DFT results

L12 Fe3Pd [Pm-3m], (111) surface, 8.6 Å film by DFT-PBE => magnetic moment per atom 2.2 μ_B/atom
HfTi3Si8 [C2], germanium on the silicon site (next to 2 Hf, 6 Si and 4 Ti), 1 in 24 by DFT-PBEsol => near-Fermi-level density of states (DOS, window half-width ≈ 0.4 eV) 0.284 states/eV per atom
GaAl3O6 [R3] by HSE06@PBE => calculated largest energy gap near the Fermi level 6.665 eV, calculated gap between the highest occupied and lowest unoccupied levels 6.665 eV; vs lab value: GaAl3O6 (alloy, R-3c): band gap = 7.88 eV (film, XPS energy-loss onset)
Ni by DFT-PBEsol => near-Fermi-level density of states (DOS, window half-width ≈ 0.2 eV) 1.643 states/eV per atom, ⟨v_F⟩ 2.885 10⁵ m/s, spin polarization P close to the Fermi level -79.76 %, maximum site-projected spin moment 0.653 μ_B; vs lab value: ordered moment = 0.62 μB (for Ni, neutron scattering)
Sc4In2O9 [Cm] by DFT-PBEsol => V/N 11 Å³ per atom
MgCd3Te4 [R3m], (11-20) surface plane, 11.5 Å film by DFT (LDA) => EA 3.9 eV
Li4Zn4AsP3 [P-43m], Sn substituting for As, 1 in 4 by DFT-PBE (remark: doubtful) => energy of substitution 2.1 eV
Y3Sc2AlN6 [P3m1] by DFT-PBE => calculated gap between the highest occupied and lowest unoccupied levels 0.197 eV